tetragonal CdZn4S3Se2 (I-4m2, tetragonal) / MGGAC / computed smallest direct gap: 2.635 eV
tetragonal MoCo4Cu (I422, tetragonal) / r2SCAN / lattice constant a: 5.569 Å / lattice constant c: 4.851 Å / density: 8.724 g/cm³ / mean distance to the nearest neighbour: 2.291 Å
rhombohedral CoNiGe2Si2 (R3m, rhombohedral), +3% biaxial strain in the (0001) plane, other dimensions held / vdW-DF2 / density of states within about 0.2 eV of the Fermi level: 0.318 states/eV per atom
tetragonal Ca3Mo2O7 (I4/mmm, tetragonal) / TASK / computed band gap: 0.00 eV
triclinic C14H6Br2O2 (P-1, triclinic) / MGGAC / computed band gap: 1.63 eV
Pt2Au3 (R-3m), at 8 GPa / rMS-RPBEl / volume: 15.6 Å³/atom
FrAgSnCl2F4 (C2), +0.8% biaxial strain in the (001) plane / HSE06 / computed smallest direct gap: 4.387 eV
trigonal Cd4HgZnTe6 (P3m1, trigonal), +3% uniaxial strain along [0001] / HSE06 / lattice constant a: 4.547 Å / lattice constant c: 23.30 Å / density: 5.895 g/cm³ / mean distance to the nearest neighbour: 2.808 Å / shortest distance from Te to its first shell of neighbours: 2.707 Å / longest distance from Te to its first shell of neighbours: 2.883 Å
tetragonal Rh8Ga (I4/mmm, tetragonal) / PBEsol / volume: 13.6 Å³/atom
tetragonal GaAl4P4As (I-4, tetragonal) / PBEsol / bulk modulus: 83 GPa
cubic Ba2LaNbO6 (Fm-3m, cubic) / PBEsol / volume: 16.1 Å³/atom [experiment: Ba2LaNbO6 (C2/m): volume = 16.10 Å³/atom (diffraction)]
BaAgAl2 (R-3m) / HSE06 / elastic constant C13: 14.39 GPa / elastic constant C33: 70.96 GPa / elastic constant C44: 16.90 GPa / Poisson's ratio (Hill average): 0.254 / longitudinal speed of sound in a polycrystal: 4.077 km/s / transverse speed of sound in a polycrystal: 2.340 km/s
orthorhombic ordered GaAs0.5Sb0.5 (Amm2, orthorhombic) / ωB97X (remark: doubtful: it includes the strain energy of another functional's geometry) / energy relative to the I-42d order: 15.08 meV/atom
tetragonal Ir2NiCuAl2 (P4mm, tetragonal), -2.4% uniaxial strain along [110] / MACE-MPA-0 (machine-learned potential) / volume: 12.8 Å³/atom
HfTiZr2Te8 (C2) / r²SCAN+D3(BJ) / computed band gap: 0.00 eV
tetragonal Nb3Os (P4/mmm, tetragonal) / PBEsol+DMFT / largest lasting moment of a d shell in the paramagnet: 0.070 μB / largest instantaneous moment of a d shell: 1.716 μB / mass enhancement of the quasiparticles: 1.070
rhombohedral Cu6S3Se2Te (R3m, rhombohedral) / PBEsol / volume: 18.9 Å³/atom
monoclinic Au2Cr2O7 (C2/m, monoclinic) / r2SCAN / volume: 14.9 Å³/atom
CaPt2Au4 (I4/mmm), +1.2% uniaxial strain along [110] / HSE06 / density of states within about 0.2 eV of the Fermi level: 0.304 states/eV per atom / energy relative to the unstrained cell: 1.293 meV/atom / uniaxial stress, positive in tension: 1.743 GPa
tetragonal Ni5Au2Sn (I4/mmm, tetragonal) / PBEsol / elastic constant C33: 217.8 GPa / elastic constant C44: 104.7 GPa / Poisson's ratio (Hill average): 0.363 / longitudinal speed of sound in a polycrystal: 4.608 km/s / transverse speed of sound in a polycrystal: 2.139 km/s / elastic Debye temperature: 304.4 K
SrRh2SiGe (Cm) / PBEsol / density of states within about 0.4 eV of the Fermi level: 0.351 states/eV per atom / energy relative to the I4mm order: 3.597 meV/atom
RbIBr6 (R-3m) / r2SCAN / computed band gap: 1.00 eV
tetragonal Ba2FeF6 (I4/mmm, tetragonal), spins alternating (001) planes / PBEsol / density of states within about 0.4 eV of the Fermi level: 0.369 states/eV per atom / largest spin moment on one atom: 3.527 μB / energy relative to the ferromagnetic start: -1.23 meV per Fe atom [experiment: Ba2FeF6 (I4/mmm): ordered moment = 3.46 μB (for Fe, 4.2 K)]
monoclinic CdPb2SnS4 (C2/m, monoclinic) / PBEsol (remark: doubtful) / static dielectric constant: 109.1